{"compound": "C1 Ta1 V1", "space_group": "P3m1", "method": "PBEsol", "remark": "doubtful: it includes the strain energy of another functional's geometry", "E_form [eV per atom]": -0.55}
{"compound": "Li4In2SbAs", "space_group": "P4/mmm", "system": "1 + 1 superlattice", "method": "MS2", "remark": "doubtful: it includes the strain energy of another functional's geometry", "E_form [eV per atom]": -0.34}
{"compound": "Al2 La1 O6 Y1", "space_group": "R32", "system": "1:1 superlattice", "method": "MACE-MPA-0 (machine-learned potential)", "E_form [eV per atom]": -3.44}
{"compound": "Al1 W2", "space_group": "Fmmm", "method": "PET-OMat-S (machine-learned potential)", "E_form [eV per atom]": 0.01}
{"compound": "Ag2Se (silver selenide)", "space_group": "Fm-3m", "method": "PBEsol", "E_form [eV per atom]": 0.01, "expt.": "Ag2Se (P212121): formation enthalpy -43 kJ/mol (298 K, thermochemical tables)"}
{"compound": "Al4 Cu1 Nb1 Ru1 Ti1", "space_group": "Pmm2", "system": "1:1 superlattice", "method": "PBEsol", "E_form [eV per atom]": -0.30}
{"compound": "Al2 In4 N1 P1 Sb4", "space_group": "P-4m2", "system": "2:2 superlattice", "method": "LDA", "E_form [eV per atom]": -0.03}
{"compound": "In2AlGaSb4", "space_group": "Pm", "system": "2 + 2 superlattice", "method": "PBEsol", "E_form [eV per atom]": -0.07}
{"compound": "C2 Si1 Ta1", "space_group": "P6_3mc", "method": "PET-OMAD-S (machine-learned potential)", "E_form [eV per atom]": 0.07}
{"compound": "ordered ZrS1.5Te0.5", "space_group": "C2", "method": "PBE", "E_form [eV per atom]": -1.13}
{"compound": "Al1 C1 Ti1 W1", "space_group": "P6_3mc", "method": "PBEsol", "E_form [eV per atom]": -0.52}
{"compound": "PdNiGeSi", "space_group": "Pmm2", "method": "rSCAN", "remark": "doubtful: it includes the strain energy of another functional's geometry", "E_form [eV per atom]": -0.27}
{"compound": "C2 Cr2 Nb1 Ru1", "space_group": "P4mm", "method": "PET-OMat-S (machine-learned potential)", "E_form [eV per atom]": 0.09}
{"compound": "PdCl2 (palladium(II) chloride)", "space_group": "R-3m", "method": "LDA", "E_form [eV per atom]": -0.45, "expt.": "PdCl2 (phase not stated): formation enthalpy -39 kcal/mol"}
{"compound": "AgCuSn", "space_group": "I4/mmm", "method": "LDA", "remark": "doubtful: it includes the strain energy of another functional's geometry", "E_form [eV per atom]": 0.04}
{"compound": "C1 N1 Nb1 Zr1", "space_group": "P4mm", "system": "4:4 superlattice", "method": "PBE", "E_form [eV per atom]": -1.05}
{"compound": "As2 Mg1 V1", "space_group": "P6_3/mmc", "method": "PET-OMat-S (machine-learned potential)", "E_form [eV per atom]": -0.33}
{"compound": "ordered Ti0.5Zr0.5N", "space_group": "C2/m", "method": "r2SCAN", "E_form [eV per atom]": -1.89}
{"compound": "Ge4 Pb1 Si2 Sn1", "space_group": "P3m1", "system": "2:2 superlattice", "method": "SCAN", "remark": "doubtful: it includes the strain energy of another functional's geometry", "E_form [eV per atom]": 0.18}
{"compound": "Li3 P1 S2 Se2", "space_group": "P-42m", "system": "2:2 superlattice", "method": "PET-OMAD-S (machine-learned potential)", "E_form [eV per atom]": -0.84}
{"compound": "KLiClI", "space_group": "R3m", "method": "PBE", "E_form [eV per atom]": -1.60}
{"compound": "Al1 As1 Ga1 P1", "space_group": "P3m1", "system": "3:3 superlattice", "method": "MACE-MPA-0 (machine-learned potential)", "E_form [eV per atom]": -0.47}
{"compound": "In2 N4 Sc1 Y1", "space_group": "Cm", "method": "r2SCAN", "E_form [eV per atom]": -1.01}
{"compound": "Hg2 S1 Se2 Te1 Zn2", "space_group": "P3m1", "system": "1:1 superlattice", "method": "PET-OMat-S+D3(BJ) (machine-learned potential)", "E_form [eV per atom]": -0.34}